| Formula | Space group | System | Method | Remark | Result | measured |
|---|---|---|---|---|---|---|
| NbPtSe₂Te₂ | P3m1, no. 156 | - | rev-vdW-DF2 | - | energy of formation -0.44 eV/atom | - |
| SrGeCrNbO₆ | F4̄3m, no. 216 | - | MACE-MPA-0 (machine-learned potential) | without LO-TO splitting | top optical phonon 847 cm-1 | - |
| FeMn2Pt | Pmmm | - | r²SCAN | not the ground state | net moment 2.39 μB/atom | - |
| Ga₇AlAs₈ | Cm, no. 8 | - | r²SCAN | - | mean electron mass 0.04 m_e | - |
| VO₂ | P4₂/mnm, no. 136 | on the lattice of SnO2 | DFT-LDA | - | density of states within about 0.2 eV of the Fermi level 1.062 states/eV per atom; spin polarisation near the Fermi level 99.98 %; largest spin moment on one atom 1.110 μB | - |
| Zr3Mo2N5 | R-3m | at 2 GPa | GGA-PBEsol | - | volume 10.9 Å³/atom | - |
| SnSiO4 | Cmmm | +6.75% shear strain between [001] and [010] | GGA-PBEsol | - | lowest optical phonon at the zone centre (negative if imaginary) 133.0 cm⁻¹; mean electronic relative permittivity 4.093; long-wavelength refractive index (mean over directions) 2.023 | - |
| Pb₅S₄Se | Immm, no. 71 | - | GGA-PBE | - | energy of formation -0.55 eV/atom | - |
| PbSiS₃ | R3c, no. 161 | +1% uniaxial strain along [0001] | PET-OMat-S (machine-learned potential) | - | volume 29.0 Å³/atom | - |
| CdGa₂O₄ | I4̄, no. 82 | - | r²SCAN | - | elastic Debye temperature 316.5 K | - |
| PbSnSe2 | R-3m | - | GGA-PBE | - | lowest optical phonon at the zone centre (negative if imaginary) 17.27 cm⁻¹ | - |
| Ga₄P₃As | P4̄m2, no. 115 | -1.6% biaxial strain in the (001) plane | r2SCAN+D3(BJ) | - | calculated band gap 1.58 eV | GaP0.75As0.25 (alloy, F-43m): band gap 2.12 eV (300 K, indirect, single-crystal epitaxial film, optical measurement) |
| Sr₃ZnPtO₆ | R3̄c, no. 167 | - | MACE-MPA-0 (machine-learned potential) | - | energy of formation -2.15 eV/atom | - |
| CuAu-ordered GaAlN₂ | - | - | GGA-PBEsol | - | volume 11.1 Å³/atom | - |
| In₂GaN₃ | I4̄m2, no. 119 | - | PBE+D3(BJ) | - | volume 14.4 Å³/atom | - |
| SnCdSeTe | R3m | - | rVV10 | - | lowest optical phonon at the zone centre (negative if imaginary) 45.95 cm⁻¹ | - |
| tetragonal PbTiO₃ | - | +2.4% biaxial strain in the (100) plane | GGA-PBEsol | - | volume 13.0 Å³/atom | unstrained PbTiO3 (P4mm): volume 12.68 Å³/atom (298 K, diffraction) |
| ZrSSe | P3m1, no. 156 | - | DFT-LDA | - | volume 22.4 Å³/atom | - |
| GaAlNP | Pmm2, no. 25 | -1.5% uniaxial strain along [100] | LAK | doubtful: the gap is so narrow that the bands may be crossed or inverted | calculated smallest direct gap 0.199 eV | - |
| GdYN₂ | P6̄m2, no. 187 | at 15 GPa | GGA-PBEsol | - | lowest optical phonon at the zone centre (negative if imaginary) -72.19 cm⁻¹ | - |
| SiC | P3m1, no. 156 | +2.4% biaxial strain in the (10-10) plane | EDIP (force field) | - | volume 10.7 Å³/atom | unstrained SiC (R3m): volume 10.33 Å³/atom (diffraction) |
| strontiofluorite (SrF₂) | - | - | vdW-DF-C09 | - | volume 15.8 Å³/atom | volume 15.54 Å³/atom (diffraction) |
| rutile TiO₂ | - | +0.75% biaxial strain in the (001) plane | GW (G0W0@PBE) | - | calculated band gap 3.00 eV | unstrained TiO2 (rutile, P42/mnm): band gap 3.02 eV (direct) |
| Tl₅Ga₃ | C2/m, no. 12 | - | GGA-PBE | - | density of states at the Fermi level 0.480 states/eV per atom | - |
| W₂SSe₃ | - | free-standing 2D crystal | GFN1-xTB (tight binding) | - | mean electron mass 0.46 m_e | - |
| TaMo₃C₄ | Pm3̄m, no. 221 | - | GGA-PBE | without LO-TO splitting | top optical phonon 587 cm-1 | - |
| Li₂TaPO₆ | R3, no. 146 | - | MACE-MPA-0 (machine-learned potential) | - | elastic constant C44 135.5 GPa; Poisson's ratio (Hill average) 0.194; longitudinal speed of sound in a polycrystal 7.399 km/s; transverse speed of sound in a polycrystal 4.557 km/s; elastic Debye temperature 714.5 K | - |
| HfMoSe4 | P-4m2 | - | PW91 | - | largest spin moment on one atom 1.615 μB | - |
| antiferrodistortive SrTiO₃ | - | - | GGA-PBE | - | energy relative to the P63/mmc structure -38.84 meV/atom | - |
| MnTe | Cmc2₁, no. 36 | +1.5% uniaxial strain along [010] | vdW-DF2 | - | net moment 0.00 μB/atom | - |
| HfSSe | P3m1 | - | PBE+D3(BJ) | doubtful | volume 22.9 Å³/atom | - |
| SnO2 | P63/mmc | - | MACE-MPA-0 (machine-learned potential) | - | volume 30.0 Å³/atom | SnO2 (P42/mnm): volume 11.92 Å³/atom (diffraction) |